At the PBE+U level, RuCo2Sr5O10 (I4/mmm, no. 139) shows a V/N of 14.0 Å³ per atom.
According to DFT-LDA, Mo6LuS8 (R-3, no. 148) (+2.4% (0001) biaxial strain) has a V/N of 17.5 Å³ per atom.
At the MACE-MPA-0 (machine-learned potential) level, PbTiO3 (Amm2) shows a V/N of 13.1 Å³ per atom. When PbTiO3 (P4mm) is measured, the volume is 12.67 Å³/atom (158 K, diffraction).
According to GGA-PBEsol, Ta2O5 (C2/m) (started as C2/m) has a V/N of 17.9 Å³ per atom. Experimentally, Ta2O5 (Pmmm) has a volume of 12.73 Å³/atom (diffraction).
According to PET-OMat-S+D3(BJ) (machine-learned potential), Ti2PbBaO6 (Pm, no. 6) (-1.5% (001) biaxial strain) has a V/N of 12.6 Å³ per atom.
At the DFT-LDA level, Cd3BiSbAs2 (P-6m2) shows a V/N of 32.3 Å³ per atom.
According to GGA-PBE, magnesium plumbide (Mg2Pb) (Fm-3m, no. 225) has a V/N of 27.6 Å³ per atom. Experimentally, it has a volume of 26.62 Å³/atom (diffraction).
According to PET-MAD-S 1.6 (machine-learned potential), HfTi3Si4 (Pmm2) has a V/N of 15.4 Å³ per atom.
At the GGA-PBEsol level, GaIn2Sb3 (P3m1, no. 156) shows a V/N of 32.6 Å³ per atom.
According to PBE+D3(BJ), SbVCl4I4 (Pmmm, no. 47) has a V/N of 30.2 Å³ per atom.
According to GGA-PBEsol, vanadium pentoxide (V2O5) (I4/mmm, no. 139) has a V/N of 15.2 Å³ per atom. Experimentally, V2O5 (Pmmn) has a volume of 12.65 Å³/atom (diffraction).
At the PET-MAD-S 1.6 (machine-learned potential) level, CuPt-ordered In2AsSb (R3m, no. 160) shows a V/N of 31.6 Å³ per atom.
At the PET-MAD-S 1.6 (machine-learned potential) level, GeSi3O8 (Fmm2, no. 42) shows a V/N of 18.3 Å³ per atom.
According to PBE+U, CrFeAgF6 (P42nm, no. 102) has a V/N of 14.0 Å³ per atom.
According to GGA-PBEsol, B2 AlRu (Pm-3m) has a V/N of 13.2 Å³ per atom. Experiment gives it a volume of 13.39 Å³/atom (diffraction).
At the PET-MAD-S 1.6 (machine-learned potential) level, WHfO5 (I4mm, no. 107) shows a V/N of 19.1 Å³ per atom.
According to PET-MAD-S 1.6 (machine-learned potential), Al2Ga2InP5 (R3m, no. 160) (+1.5% (11-20) biaxial strain) has a V/N of 21.9 Å³ per atom.
According to PET-MAD-S 1.6 (machine-learned potential), Ag4Cl3Br (P4/mmm, no. 123) has a V/N of 20.7 Å³ per atom.
At the GGA-PBE level, CsLaNb2O7 (P4/mmm) shows a V/N of 16.1 Å³ per atom. Measurements on it find a volume of 15.49 Å³/atom (296 K, diffraction).
At the GGA-PBEsol level, TiTaNb2Co8 (R3m) (-1.5% biaxial strain in the (0001) plane) shows a V/N of 11.8 Å³ per atom.
According to GGA-PBE, AlGa3P2Sb2 (I212121, no. 24) has a V/N of 25.2 Å³ per atom.
At the DFT-LDA level, Mo2W (P-3m1, no. 164) shows a V/N of 15.2 Å³ per atom.
At the PET-OMat-S (machine-learned potential) level, NiCo4Si10 (C2/m, no. 12) (ε_[001] = +0.8%, uniaxial) shows a V/N of 12.9 Å³ per atom.
According to r2SCAN meta-GGA, CdMgSe2 (R3m, no. 160) has a V/N of 27.5 Å³ per atom.
According to GGA-PBEsol, Al2CuAg2 (R3m, no. 160) has a V/N of 15.3 Å³ per atom.
At the SevenNet-l3i5 (machine-learned potential) level, MoW2HfN4 (P-6m2, no. 187) shows a V/N of 10.6 Å³ per atom.
According to r2SCAN meta-GGA, Pt6CoMn (P4/mmm, no. 123) has a V/N of 14.8 Å³ per atom.
According to GGA-PBEsol, Cu3Pt2Co3 (P-4m2, no. 115) (ε_[001] = +2.25%, uniaxial) has a V/N of 12.1 Å³ per atom.
According to MACE-MPA-0 (machine-learned potential), WHfTe8 (P422, no. 89) has a V/N of 30.1 Å³ per atom.
At the GGA-PBEsol level, gold (Au) (Fm-3m, no. 225) (ε_[001] = +1.6%, uniaxial) shows a V/N of 17.0 Å³ per atom. In the lab, unstrained Au (Fm-3m) shows a volume of 16.88 Å³/atom (293 K, diffraction).
According to GGA-PBE, Ba2NiVO6 (P4/mmm) has a V/N of 12.8 Å³ per atom.
At the SCAN level, AlGa2P2As (P3m1, no. 156) (pressure: 6 GPa) shows a V/N of 20.0 Å³ per atom.